Calculated properties

defect chalcopyrite cadmium gallium telluride; r2SCAN meta-GGA; V/N 33 Å³ per atom; vs experimental value: volume = 31.32 Å³/atom (diffraction)
trigonal Co<sub>7</sub>Se<sub>8</sub> (P-3m1, #164); r2SCAN meta-GGA; V/N 16 Å³ per atom
monoclinic LiAgCrF<sub>6</sub> (C2, #5); r2SCAN+U; V/N 12 Å³ per atom
CuReO4 (I-42m); r2SCAN meta-GGA; V/N 14 Å³ per atom
orthorhombic MnCo<sub>4</sub>Al (Cmmm, #65); r2SCAN meta-GGA; V/N 12 Å³ per atom
monoclinic RbAgCuCl<sub>3</sub> (P2<sub>1</sub>, #4); HSE06 hybrid DFT; V/N 29 Å³ per atom
monoclinic LuBiCl<sub>6</sub> (P2<sub>1</sub>/m, #11); r2SCAN+D4; V/N 25 Å³ per atom
rhombohedral ordered Ga<sub>0.5</sub>Al<sub>0.5</sub>BO<sub>3</sub> (R32, #155); HSE06 hybrid DFT; V/N 8 Å³ per atom
orthorhombic vanadium(II) oxide (VO) (Immm, #71); PBE+U; V/N 10 Å³ per atom; vs experimental value: VO (Fm-3m): volume = 8.74 Å³/atom (diffraction)
tetragonal ditantalum silicide (Ta<sub>2</sub>Si) (P4/nmm, #129); r2SCAN meta-GGA; V/N 16 Å³ per atom
PtInAl (P4/nmm); r2SCAN meta-GGA; V/N 19 Å³ per atom
monoclinic Hf<sub>2</sub>SnO<sub>6</sub> (P2<sub>1</sub>/c, #14); r2SCAN meta-GGA; V/N 12 Å³ per atom
monoclinic Ca<sub>2</sub>CrNbO<sub>6</sub> (P2<sub>1</sub>/c, #14); r2SCAN+U; V/N 11 Å³ per atom
Yb3Au4 (R-3); r2SCAN meta-GGA; V/N 22 Å³ per atom
orthorhombic TiCoP (Pnma, #62); DFT (PBE); V/N 12 Å³ per atom
rhombohedral MgO₇ReV (R3); r2SCAN+U; V/N 18 Å³ per atom